Computed values

- Hf8Pd4As3P (#8): PET-OMat-S (machine-learned potential) volume 18.5 Å³ per atom
- C10H8Br2F2N2Pt (P-1), at 0.5 GPa: rVV10 volume 11.8 Å³ per atom
- Ag8In3Bi (#160): SG4 volume 19.7 Å³ per atom
- Co7Sn (Fm-3m), +2.4% uniaxial strain along [110]: LAK (remark: doubtful) volume 13.0 Å³ per atom
- Ti3Ag3Au (Cmmm): MACE-MPA-0 (machine-learned potential) volume 17.1 Å³ per atom
- VReSe3Te (Pm): rev-vdW-DF2 volume 21.4 Å³ per atom
- Cu (Fm-3m): HSE06 volume 11.9 Å³ per atom [experiment: volume = 11.81 Å³/atom (diffraction)]
- Mo2CoPtAl8 (#146), (10-10) plane strained biaxially by -3%: PBEsol volume 14.1 Å³ per atom
- SrCd6ZnAg3 (#38), P = 6 GPa: HSE06 volume 20.7 Å³ per atom
- CuMnPO5 (#2): MACE-MPA-0 (machine-learned potential) volume 11.8 Å³ per atom
- LiCrSe2 (#164): WC volume 17.9 Å³ per atom
- CuInSi2O6 (#146), (0001) plane strained biaxially by +1%: PBEsol volume 9.9 Å³ per atom
- Ta3ReS6Se2 (Imm2): r2SCAN+D3(BJ) volume 19.6 Å³ per atom
- URe2 (#227): PET-OMat-S (machine-learned potential) volume 18.4 Å³ per atom [experiment: URe2 (P63/mmc): volume = 18.24 Å³/atom (diffraction)]
- Au4Pd4Ge (I4/mmm): PBEsol volume 15.8 Å³ per atom
- Sc2Pt8Bi (#123): PBEsol volume 16.9 Å³ per atom
- Co2Ni3Al4 (#47): PBEsol volume 14.0 Å³ per atom
- VNi2Zn3 (P4/mmm): r2SCAN+rVV10 volume 12.0 Å³ per atom
- In4Ga2AlAs7 (#5), (001) plane strained biaxially by -1.6%: PBEsol volume 25.3 Å³ per atom
- C12H30I4N2 (#12), P = 3 GPa: SevenNet-0+D3(BJ) (machine-learned potential) volume 9.0 Å³ per atom [experiment: C12H30I4N2 (C2/m) at ambient pressure: volume = 11.72 Å³/atom (295 K, diffraction)]
- CoPtPd2 (Pmm2): MACE-MPA-0 (machine-learned potential) volume 14.5 Å³ per atom
- Zr3TaGa2 (#164): PET-OMat-S (machine-learned potential) volume 19.4 Å³ per atom
- Bi3O4I (#123): r2SCAN volume 19.3 Å³ per atom
- Zr2GeC MAX phase (P63/mmc): AM05 volume 16.1 Å³ per atom
- stannite Cu2ZnSiTe4, (001) plane strained biaxially by +1.6%: optB88-vdW volume 28.5 Å³ per atom
- Cr3Si-type Nb3Sb: r2SCAN volume 18.4 Å³ per atom [experiment: volume = 18.24 Å³/atom (diffraction)]
- Nb2In (#139): HISS volume 19.1 Å³ per atom
- In3AlAs3P (#156): r2SCAN volume 26.3 Å³ per atom
- Zr2V2C3 (#12): PET-OMAD-S (machine-learned potential) volume 12.1 Å³ per atom
- BaMgSeSO8 (R3), at 7.5 GPa: r2SCAN volume 11.9 Å³ per atom
- Ta5Re3 (#123): PET-OMat-S (machine-learned potential) volume 16.9 Å³ per atom
- PtAuAg10 (#8): PBEsol volume 16.5 Å³ per atom